Simulation summary

compound & symmetry & system & functional & result & measured \\
\hline
Mn3HgS3Te & Pmm2, orthorhombic & using the Mg3HgS3Te cell parameters & optB86b-vdW & mean density of states in a window of roughly ±0.2 eV centred on EF 0.235 states/eV per atom; degree of spin polarisation around EF -38.69 %; maximum site-projected spin moment 4.363 μ_B & - \\
ordered PbS0.4Se0.6 & R3m, rhombohedral & - & hybrid DFT (HSE06) & E_form -0.4 eV per atom & - \\
Fe5Sn & Cmmm, orthorhombic & - & hybrid DFT (HSE06) & E_form 0.0 eV per atom & - \\
HfAg2 & P4/nmm, tetragonal & at 7.5 GPa & r2SCAN+SOC & volume per atom 18 Å³/atom & - \\
NaHf2N3 & P-3m1, trigonal & - & DFT (PBEsol) & softest optical mode frequency at q = 0 (negative if unstable) 71.70 cm^-1; one-third of the trace of the high-frequency dielectric tensor 7.536; mean phonon thermal conductivity κph at a temperature of 300 K 17.05 W/(m·K); lattice thermal conductivity perpendicular to the c axis at 300 K 23.35 W/(m·K); lattice thermal conductivity in the c direction at 300 K 4.445 W/(m·K); lattice thermal conductivity (κxx + κyy + κzz)/3 at 300 K with one isotope per element 17.24 W/(m·K) & - \\
B1 LaP & - & - & SCAN & volume per atom 28 Å³/atom & volume 27.18 Å³/atom (diffraction) \\
Lu3SeS2 & P-3m1 & - & optB88-vdW & volume per atom 20 Å³/atom & - \\
TiTa2Si2 & P4/mbm & - & r2SCAN-L & E_form -0.6 eV per atom & - \\
Ti2AlN & P63/mmc & +1% biaxial strain in the (0001) plane & hybrid DFT (HSE06) & calculated Eg 0.0 eV & unstrained Ti2AlN (MAX phase, P63/mmc): band gap 0 eV (a metal, no gap) \\
Mn2Co3Al & Cmmm, orthorhombic & - & hybrid DFT (HSE06) & net magnetization 2.1 μB/atom & - \\
NaSe & C2/m & on the lattice of NaS & DFT (PBEsol) & calculated minimum vertical band gap 0.674 eV & - \\
SrLa2ZrO6 & R-3, rhombohedral & - & DFT (PBEsol) & E_form -3.3 eV per atom & - \\
Rb2LiAlF6 & P-3m1, trigonal & -3% (11-20) biaxial strain, out-of-plane dimension fixed & DFT (r2SCAN) & E_strain 7.622 meV atom⁻¹; avg. in-plane stress (+ = tension) -3.044 GPa & - \\
Zr2Zn & I4/mmm & - & DFT (PBEsol) & E_form -0.2 eV per atom & - \\
ZrCu4Sn & F-43m & - & MACE-MPA-0 (machine-learned potential) & softest optical mode frequency at q = 0 (negative if unstable) 70.68 cm^-1 & - \\
Cu2In & Cmcm, orthorhombic & biaxial ε∥ = +1.5%, (001) plane & HISS & softest optical mode frequency at q = 0 (negative if unstable) 70.17 cm^-1 & - \\
wurtzite ZnO & P63mc & +1.6% biaxial strain in the (11-20) plane & DD-r2SCANH & calculated Eg 2.6 eV & unstrained ZnO (P63mc): band gap 3.44 eV (0 K, direct) \\
delafossite CuInO2 & - & - & DFT (PBEsol) & mass per unit volume 6.381 g/cm^3; mean nearest-neighbour distance 1.915 Å; mean interatomic distance between indium and its 6 nearest neighbouring atoms 2.185 Å & - \\
K2Ca2BiAs & P4mm, tetragonal & - & DFT (r2SCAN) & softest optical mode frequency at q = 0 (negative if unstable) 44.24 cm^-1; one-third of the trace of the high-frequency dielectric tensor 5.723; n_avg (long-wavelength limit, mean over directions) 2.392 & - \\
Zr2Pt2Se7Te & P3m1 & +0.5% uniaxial strain along [1-100] & r2SCAN+D3(BJ) & average transverse strain -0.190 % & - \\
AlSb & - & at 3 GPa & DFT (r2SCAN) & lattice constant a 6.085 Å; mass per unit volume 4.385 g/cm^3; mean nearest-neighbour distance 2.635 Å; minimum first-shell distance around Al 2.635 Å; maximum first-shell Al–neighbour separation r_max 2.635 Å; change in cell volume -4.713 % & AlSb (F-43m) at ambient pressure: density 4.26 g/cm³ (300 K); AlSb (zincblende, F-43m) at ambient pressure: a = 6.136 Å (298 K) \\
MgZrF6 & R-3 & - & hybrid DFT (HSE06) & volume per atom 16 Å³/atom & - \\
Cd2MgS2Te & P3m1, trigonal & - & hybrid DFT (HSE06) & calculated Eg 1.0 eV & - \\
Hf2ZrSeTe5 & P3m1, trigonal & at 2 GPa & r2SCAN+rVV10 & mean density of states in a window of roughly ±0.2 eV centred on EF 0.210 states/eV per atom & - \\